According to r²SCAN, Ti3AlN (Cmcm, no. 63) has a formation energy per atom of -1.09 eV atom⁻¹.

At the r²SCAN level, Hg2CdTeSeS (Cc, no. 9) shows a formation energy per atom of -0.38 eV atom⁻¹.

At the PBEsol level, LuAuAl2(001) surface (P4/mmm, no. 123) (remark: perhaps lowered by a distortion) shows a specific surface energy of 1.42 J/m².

According to r²SCAN, the dilute limit of O doping in Sc2GaC MAX phase has an enthalpy of solution of O substituting for C of -6.30 eV, a ΔH_sol(O on C site) at saturation of -0.13 eV and a misfit volume of substitutional oxygen on the carbon sublattice of -9.6 Å3.

At the r²SCAN level, ThCu2Zn2 (I4/mmm, no. 139) shows an atomic volume of 17.4 A^3/atom.

At the HSE06 level, wolframite-type InVO4 (P2/c, no. 13) shows a calculated smallest direct band-gap energy Eg,dir of 3.05 eV.

At the r²SCAN level, HfTaSi(112) surface (Pnma, no. 62) shows a vacuum work function of 4.10 eV.

According to r²SCAN, Zr3TeO8 (Pca21, no. 29) has a density ρ of 5.81 g/cm3, an energy above the lowest-energy combination of other phases of 27 meV/atom and a cohesion energy of 6.56 eV atom⁻¹.

At the r²SCAN level, Co5SiB2(102) surface (I4/mcm, no. 140) shows a specific surface energy of 2.31 J/m².

At the RPA, on RPBE's structures level, Rh4Pd2Be5(001) surface (I4mm, no. 107) (sites: 1) shows an E_ads(N) from the RPA of -0.84 eV, an E_ads(O) from the RPA of 0.06 eV and a nitrogen adsorption energy minus oxygen adsorption energy within the random-phase approximation (RPA) of -0.90 eV.

At the DD-RSH-CAM with spin-orbit coupling level, InBF4 (Pnma, no. 62) shows a calculated band gap Eg of 7.00 eV.

At the r²SCAN level, Sc5InN5 (P4/mmm) shows a formation energy per atom of -1.87 eV atom⁻¹.

According to r²SCAN, ThNi2Si2(112) surface (I4/mmm, no. 139) (spin-unpolarized) has a vacuum work function of 4.06 eV.

At the r²SCAN level, Hf7Al3B20 (P6/mmm, no. 191) shows a G-modulus of 165 GPa and a Young's modulus (Y) of 400 GPa.

At the LDA level, SrZn2 (Imma, no. 74) (compare: elements) shows a V0 (LDA) of 21.36 A^3/atom and an E_f (LDA) of -0.238 eV atom⁻¹. As measured, SrZn2 (Imma) has a volume of 24.28 Å³/atom (diffraction).

According to PBEsol, La2AgSb3O11 (Pn-3, no. 201) has a bulk elastic modulus of 126 GPa.

According to r2SCAN+U+rVV10, MoO3(11-20) surface (P63/m, no. 176) has a specific surface energy of 0.39 J/m².

According to r²SCAN, Ti11MoSn6 (P-31m, no. 162) has a formation energy per atom of -0.34 eV atom⁻¹.

At the r²SCAN level, VIr2N (R3m, no. 160) shows a density ρ of 16.25 g/cm3, an energy above the lowest-energy combination of other phases of 69 meV/atom, a cohesion energy of 6.54 eV atom⁻¹ and an electronic DOS g(EF) of 0.58 per eV per atom.

According to r²SCAN, PbBi6O8(SO4)3 (P-1, no. 2) has a calculated band gap Eg of 1.13 eV.

According to r2SCAN+U, Mn2Sc3AlO8 (P21/m, no. 11) has an atomic volume of 10.6 A^3/atom.

At the HSE06 level, Na2Ca2Th3N6 (R-3m, no. 166) shows a calculated band gap Eg of 2.49 eV.

At the r²SCAN level, CaTh2Sb3 (Immm, no. 71) shows a mean E_vac for a set of vacancies of 2.32 eV.

At the HSE06+D3 level, akimotoite (MgSiO3) shows an atomic volume of 8.5 A^3/atom. In experiments on MgSiO3 (R-3), the volume is 8.75 Å³/atom (diffraction).